With r2SCAN, we obtain for orthorhombic HfPd (space group No. 63) an atomic volume of 18.4 Å3/atom.

With r2SCAN, we obtain for monoclinic Ag$_{2}$TeO$_{3}$ (space group No. 14) a D$_{calc}$ of 7.09 g/cm3, an E$_{hull}$ (compound itself excluded from the hull) of 32 meV per atom and a cohesive energy E$_{c}$ of 3.39 eV/atom.

With r2SCAN, we obtain for Mg3TeSe2 (space group Cc) a total magnetic moment per atom of 0.00 Bohr magnetons per atom.

Calculations on tetragonal BeZnSi$_{2}$P$_{4}$(102) (space group No. 82) with r2SCAN yield a surface energy per unit area of 1.12 J/m².

Calculations on BaCdPF (space group P4/nmm) (carriers: electrons, per-atom: 0.05) with PBEsol (remark: the doped crystal may be unstable) yield a T$_{c}$ at 0.05 e/atom electron doping of 1.4 K, an anisotropic T$_{c}$ at a doping of 0.05 electrons per atom of 1.6 K, an e-ph coupling parameter at an excess electron concentration of 0.05 per atom of 0.52 and an ω$_{log}$ at an electron doping of 0.05 e/atom of 10.7 meV.

Calculations on ThTi2O6 (space group C2/m) with r2SCAN+rVV10 yield a K$_{0}$ of 164 GPa.

With r2SCAN+rVV10, we obtain for monoclinic Ba$_{5}$Sb$_{2}$O$_{2}$ (space group No. 9) an orientation-averaged dn/dp of 14.74 10⁻³ per GPa, a stress-optical constant C$_{max}$ of 23.27 per TPa, a largest longitudinal-mode acousto-optic figure of merit of 21.27 10⁻¹⁵ s³/kg and a largest Brillouin scattering figure of merit n⁷p²/ρv of 602 10⁻⁹ m² s/kg.

Calculations on the (110) surface of SrB4O7 (space group Pmn21) with r2SCAN+rVV10 yield a surface energy per unit area of 1.32 J/m².

With r2SCAN, we obtain for rhombohedral Ba$_{3}$MgSi$_{8}$ (space group No. 155) a G of 31 GPa and a Young's modulus of 79 GPa.

Calculations on cubic NiAsSe (space group No. 198) with r2SCAN yield a total magnetic moment per atom of 0.00 Bohr magnetons per atom.

Calculations on RbCrUO6 (space group P21/c) with r2SCAN+U yield a D$_{calc}$ of 5.33 g/cm3 and an E$_{hull}$ (compound itself excluded from the hull) of -35 meV per atom.

Calculations on Cs2Na2B10O17 (space group C2/c) with HSE06 yield a calculated min. direct gap of 6.49 eV.

With Meep, on r2SCAN+U with the gap of HSE06, we obtain for monoclinic Cu$_{2}$NiSiO$_{5}$ (space group No. 12) a wire grid polarizer contrast ratio at 248 nm of 6.0 dB and a WGP transmittance at 248 nm of 72 %.

Calculations on LaZrTa3O11 (space group C2) with HSE06 yield a calculated min. direct gap of 5.07 eV.

With r2SCAN+rVV10, we obtain for cubic Cd$_{8}$Te$_{7}$Se (space group No. 216) a total magnetic moment per atom of 0.00 Bohr magnetons per atom.

Calculations on orthorhombic Mo$_{2}$BeB (space group No. 38) with r2SCAN yield a r2SCAN logarithmically averaged phonon energy ħω_log of 29.3 meV, an intrinsic London penetration depth calculated with r²SCAN of 43 nm, a ξ$_{clean}$ (r²SCAN) of 383 nm, a relative width of the superconducting gap distribution on the Fermi surface (r2SCAN functional) of 27 % and a r2SCAN-calculated λ × mean-squared phonon energy of 667 meV².

Calculations on rhombohedral GeAs$_{3}$Se$_{6}$ (space group No. 146) with r2SCAN, for the best-conducting or the mean polarisation (remark: above a zero of ε1 at 0.38 eV that is too damped to count) yield a lowest plasmon energy ħω_p (highest-conductivity or averaged polarization) of 18.65 eV.

In experiments on CdF2 (Fm-3m), the bulk modulus is 106 GPa. Calculations on fluorite CdF$_{2}$ with r2SCAN yield a K$_{0}$ of 113 GPa.

Calculations on monoclinic MnSn(PO$_{4}$)$_{2}$ (space group No. 11) with r2SCAN+U yield an enthalpy of formation of -2.32 eV/atom.

With r2SCAN+U, we obtain for orthorhombic Sr$_{2}$MnTiO$_{5}$ (space group No. 46) a min. optical phonon freq. of 100 cm⁻¹.

Calculations on orthorhombic HfIrZn (space group No. 62) with r2SCAN yield a K$_{0}$ of 173 GPa.

Calculations on Er3ScS6 (space group P21/m) with HSE06, without spin-orbit coupling (remark: 4f levels left out) yield a calculated energy gap of the photodiode's absorbing layer of 1.78 eV.

Calculations on tetragonal Mg$_{2}$CdZn$_{2}$Te$_{5}$ (space group No. 119) with r2SCAN+rVV10 yield a highest principal lattice thermal conductivity (LTC) at room temperature from an r2SCAN phonon BTE calculation of 6.46 W/mK and an increase in lattice thermal conductivity on isotopic purification at room temperature (dispersion-corrected r2SCAN) of 2.62 %.

In the lab, MgAl2O4 (Fd-3m) shows a volume of 9.42 Å³/atom (diffraction). With r2SCAN, we obtain for rhombohedral MgAl$_{2}$O$_{4}$ (space group No. 160) an atomic volume of 9.4 Å3/atom.

Calculations on hexagonal AuGaSn (space group No. 187) with r2SCAN yield a D$_{calc}$ of 10.01 g/cm3, an E$_{hull}$ (compound itself excluded from the hull) of 126 meV per atom, a cohesive energy E$_{c}$ of 3.21 eV/atom and a Fermi-level density of states of 0.39 per eV per atom.

When Bi2Te3 (R-3m) is measured, the density is 7.7 g/cm³ (300 K). With r2SCAN+D4, we obtain for rhombohedral Bi$_{2}$Te$_{3}$ (space group No. 166) a D$_{calc}$ of 7.51 g/cm3 and an E$_{hull}$ (compound itself excluded from the hull) of -64 meV per atom.

With r2SCAN+rVV10, we obtain for the (210) surface of RhAsS (space group P213) a surface energy per unit area of 1.85 J/m².

Calculations on Bi2AlSe2BrCl4 (space group P-1) with r2SCAN+rVV10 yield a D$_{calc}$ of 4.94 g/cm3, an E$_{hull}$ (compound itself excluded from the hull) of -3 meV per atom and a cohesive energy E$_{c}$ of 3.28 eV/atom.

Calculations on rhombohedral Zn$_{3}$Al$_{2}$Te$_{6}$(10$\bar{1}$0) (space group No. 146) with r2SCAN+rVV10 (remark: may be polar) yield a surface energy per unit area of 0.53 J/m².

With AMSET without the carriers' screening of phonons (r2SCAN's bands fitted to HSE06's, with spin-orbit coupling), we obtain for monoclinic BiInS$_{3}$ (space group No. 11) an n-type carrier mobility at 600 K computed with AMSET of 18 cm2/V·s, an n-type PF_max at 600 K calculated with AMSET of 3.1 μW/(cm K²), an AMSET thermopower at n = 10¹⁹ cm⁻³ and T = 600 K of -284 μV/K, a peak n-type ZT at 600 K with an assumed lattice thermal conductivity of 0.17, a μ$_{e}$ (AMSET, 600 K, second-best axis) of 15 cm2/V·s and a 1/τ$_{POP}$ (electrons, pure crystal, 600 K) of 195.1 per ps.

Calculations on Mg2ZnP2 (space group P3m1) with TASK yield a calculated energy difference ΔE$_{g}$ between the smallest direct and fundamental band gaps in TASK of 0.47 eV.

With r2SCAN+rVV10, we obtain for orthorhombic Sr$_{2}$La$_{2}$O$_{5}$ (space group No. 64) a K$_{0}$ of 114 GPa.